Calculated properties

Formula & Symmetry & System & observed & Theory & Result \\
\hline
Ca3AsSb & Pmm2 & +2% biaxial strain in the (001) plane & - & vdW-DF-cx & volume 36.4 Å^3/atom \\
intermetallic TaMo3 & Pmma & - & - & EAM (force field) & volume 16.1 Å^3/atom \\
SiC & P3m1 & - & SiC (R3m): volume = 10.33 Å³/atom (diffraction) & GGA-PBE & volume 10.5 Å^3/atom \\
ordered Ga0.75Al0.25P & Cm & - & - & WC & theoretical Eg 1.29 eV \\